Task: estimate the PBE result for rock salt AlN.
Answer: bulk modulus B 247 GPa
In experiments on it, the bulk modulus is 295 GPa (powder, diamond anvil cell equation of state).

Task: estimate the PBE result for orthorhombic SnHfO4 (Cmmm).
Answer: bulk modulus B 191 GPa

Task: estimate the PET-OMat-S (machine-learned potential) result for rhombohedral AuAgI2 (R3m).
Answer: bulk modulus B 31 GPa

Task: estimate the PET-OMat-S (machine-learned potential) result for cubic Y3ScHg4 (Im-3m).
Answer: bulk modulus B 65 GPa